[r²SCAN] Sr4Al6O12S (I-43m): κ_L along a at 300 K (BTE, r2SCAN) = 1.79 W/mK, b-axis κ_l at T = 300 K obtained by solving the BTE with the r²SCAN functional = 1.79 W/mK, lattice contribution to the c-axis thermal conductivity at 300 K from Boltzmann transport theory at the r2SCAN level = 1.79 W/mK, mean free path above which phonons carry half of the heat at 300 K (Boltzmann transport, r²SCAN) = 2.4 nm, isotropic average of the lattice thermal conductivity tensor at 300 K without isotopic disorder (phonon Boltzmann equation, r2SCAN meta-GGA) = 1.81 W/mK, 4ph scattering rate Γ_4ph normalised by the total rate for heat-carrying modes at 300 K (BTE with r2SCAN force constants) = 24.5 %
[r²SCAN] LaYAl4 (F-43m, no. 216): r2SCAN resistivity of a square wire of width 8 nm at 300 K, including any spin-orbit correction = 93.6 μΩ-cm, electron Drude lifetime τ_D at T = 300 K from r2SCAN, with spin–orbit correction if any = 5.6 fs, electrical resistivity due to phonon scattering at 77 K in the Ziman approximation, using r2SCAN with any correction for spin-orbit interaction = 9.69 μΩ-cm, unscreened plasma frequency (r2SCAN, spin-orbit corrected where applicable) = 3.57 eV, temperature coefficient of the phonon-limited resistivity at 300 K (r2SCAN, with any spin-orbit correction) = 0.371 % per K, electrical resistivity anisotropy ratio (max/min) = 1.00
[Boltzmann equation in the hybrid HSE06] Y2ZrO5 (Pnma): κ_C/(κ_P + κ_C) at 300 K (phonon BTE, HSE06) = 10.77 %, κ_ph anisotropy ratio (max/min, 300 K, HSE06-BTE) = 1.34, lowest directional lattice thermal conductivity at 300 K from the Boltzmann transport equation with HSE06 = 5.46 W/mK, mean ratio of phonon linewidth to phonon frequency at 300 K from the Boltzmann equation with HSE06 force constants = 2.02 %, average lattice thermal conductivity at 300 K (HSE06) = 6.35 W/mK
[r2SCAN+rVV10] Ga4SnSe7 (Pc): cell volume per atom = 26.4 Å³/atom [expt.: volume = 26.25 Å³/atom (293 K, diffraction)]
[r²SCAN] In6Ti2O13 (R-3, no. 148): theoretical density = 5.67 g cm⁻³, decomposition energy (negative if stable) = 83 meV atom⁻¹, E_coh per atom = 5.08 eV/atom
[r2SCAN+rVV10] Ba2In2O5 (Ima2): computed E_g (direct) = 1.34 eV [expt.: optical gap = 2.94 eV (at an unstated temperature, by diffuse reflectance spectroscopy, on a polycrystal)]
[r²SCAN] Hf3SnO (Cmcm): cell volume per atom = 17.4 Å³/atom
[HSE] microcline (KAlSi3O8): total magnetic moment per atom = 0.00 μ_B/atom
[G₀W₀@r2SCAN (with r2SCAN's spin-orbit coupling added)] BaZnAsF (P4/nmm, no. 129): computed spin-orbit-corrected G0W0 minimum direct gap = 1.20 eV, computed ΔE_g (direct minus fundamental, SOC-corrected G0W0) = 0.00 eV
[harmonic phonons (r2SCAN+U, with PBEsol+U's Born charges)] Fe6Ti4O15 (P-1): r2SCAN+U frequency of the lowest zone-center optical mode (imaginary reported as negative) = 45 cm⁻¹, r2SCAN+U maximum zone-center phonon frequency without the nonanalytic correction = 748 cm⁻¹, minimum phonon frequency over cell-doubling q-points calculated with r2SCAN+U (negative values indicate imaginary modes) = 22 cm⁻¹, highest phonon frequency ω_max calculated with r²SCAN+U = 749 cm⁻¹, average vibrational frequency from r2SCAN with a Hubbard U correction = 362.2 cm⁻¹, phonon zero-point energy E_ZP from r2SCAN with a Hubbard U correction = 67.4 meV atom⁻¹
[r2SCAN+rVV10] Ag2MgSnS4 (P-42m, no. 111) (remark: without LO-TO splitting): highest optical phonon frequency at Γ = 351 cm⁻¹
[r²SCAN] hexagonal lanthanum hydroxide (P63/m, no. 176): shear modulus of elasticity = 20 GPa, Young modulus = 54 GPa
[r²SCAN] Zn3Al2O6 (R3m, no. 160): maximum directional lattice thermal conductivity at 300 K from the Boltzmann transport equation with r2SCAN = 16.10 W/mK
[r²SCAN] V4CN (C2/m, no. 12): shear modulus of elasticity = 135 GPa, Young modulus = 342 GPa
[r²SCAN] CuAs (P63/mmc, no. 194), (10-11)-oriented surface: work function φ = 4.99 eV
[r2SCAN, for the best-conducting or the mean polarisation] La3P2Te (P-3m1, no. 164): photon energy at which the imaginary part of the interband dielectric function reaches 1 (highest-conductivity polarization or polarization average) = 0.45 eV, lowest plasmon excitation energy (polarization-averaged or polarized along the best-conducting direction) = 1.20 eV
[r²SCAN] SrCoRuO5 (C2/c): theoretical density = 5.31 g cm⁻³, decomposition energy (negative if stable) = 37 meV atom⁻¹, E_coh per atom = 5.10 eV/atom
[strained cells' levels (r2SCAN, without spin-orbit coupling)] KCaBiCl6 (P-31c): conduction-band deformation potential = 2.0 eV
[DD-r2SCANH with spin-orbit coupling] monoclinic wolframite scandium niobate: computed band-gap energy = 5.79 eV [expt.: band gap = 4.8 eV (monoclinic wolframite-type, powder, UV-vis diffuse reflectance)]
[r²SCAN] Y5Si3C (P63/mcm, no. 193), (20-21)-oriented surface: γ_surf = 1.20 J/m^2
[r²SCAN] TlHfTe2 (P-3m1, no. 164): total magnetic moment per atom = 0.00 μ_B/atom
[HSE06 with spin-orbit coupling] Hg2BeTe3 (Cmc21, no. 36): electron density-of-states effective mass on the n side = 0.15 mₑ, computed excess of the smallest direct bandgap over the fundamental bandgap = 0.00 eV
[QSGW] perovskite barium stannate: computed band-gap energy = 4.21 eV [expt.: band gap = 3.1 eV (perovskite)]
[r2SCAN+U] MoO(PO4) (Cc, no. 9): phonon mean free path at 50% cumulative lattice thermal conductivity at 300 K (BTE, r2SCAN+U) = 29.1 nm, Γ_4ph/Γ_total of heat-carrying phonons at 300 K (r2SCAN+U, BTE) = 18.5 %